Simulation summary

Q: What does HSE06 give for orthorhombic Ho3AlS6 in Cmc21 (remark: 4f levels left out)?
A: The calculated band-gap energy is 3.2 eV.

Q: What does HSE06 give for RuP4 in P21/c?
A: The calculated band-gap energy is 1.5 eV.
When RuP4 (r, CdP4 type, P21/c) is measured, the band gap is 0.38 eV (powder, 300 to 500 K, thermal gap, twice the resistivity activation energy, resistivity vs temperature).

Task: estimate the G0W0 with spin-orbit coupling result for orthorhombic BaMgF4 in Cmc21.
Answer: calculated band-gap energy 11.6 eV
As measured, it has an optical gap of 9.5 eV (absorption onset from transmission and excitation spectra).

Q: What does HSE06 give for rhombohedral Ga2S3 in R-3c?
A: The calculated band-gap energy is 1.5 eV.
Experimentally, Ga2S3 (α, monoclinic, Cc) has an optical gap of 3.44 eV.

Q: What does vdW-DF-cx give for I-Cu2WS4?
A: The calculated band-gap energy is 1.4 eV.
When it is measured, the band gap is 2.1 eV (powder, diffuse reflectance).

Q: What does an optimally tuned hybrid with spin-orbit coupling give for Al2BiAs in I-42d?
A: The calculated band-gap energy is 1.2 eV.

Q: What does evGW0 give for Mg3BN3 in P63/mmc?
A: The calculated band-gap energy is 3.5 eV.

Task: estimate the r2SCAN result for SrLuCuS3 in Cmcm.
Answer: calculated band-gap energy 1.6 eV

Q: What does HSE06 give for DyAlO3 in Pnma (remark: 4f levels left out)?
A: The calculated band-gap energy is 7.5 eV.

Q: What does r2SCANh give for B20 RuGe in P213?
A: The calculated band-gap energy is 0.6 eV.
When RuGe (P213) is measured, the band gap is 0.15 eV (B20 cubic, ceramic, electrical resistivity).

Task: estimate the DD-RSH-CAM result for sillimanite (Al2SiO5) in Pnma.
Answer: calculated band-gap energy 9.6 eV
Measurements on it find a band gap of 9.1 eV (single crystal, XPS valence edge plus core-level electron energy loss onset).

Task: estimate the r2SCAN result for monoclinic Nb2Te2S in P21/m.
Answer: calculated band-gap energy 0.0 eV

Task: estimate the r2SCAN result for KSmMo2O8 in I-4 (remark: 4f levels left out).
Answer: calculated band-gap energy 3.7 eV

Task: estimate the HSE06 result for Tl2Cd5Se8 in I-4m2.
Answer: calculated band-gap energy 1.1 eV

Task: estimate the HSE06 with spin-orbit coupling result for monoclinic HgCdO2 in C2/m.
Answer: calculated band-gap energy 2.0 eV

Q: What does HSE06 give for orthorhombic Ag3PTe2S2 in Pmn21?
A: The calculated band-gap energy is 0.7 eV.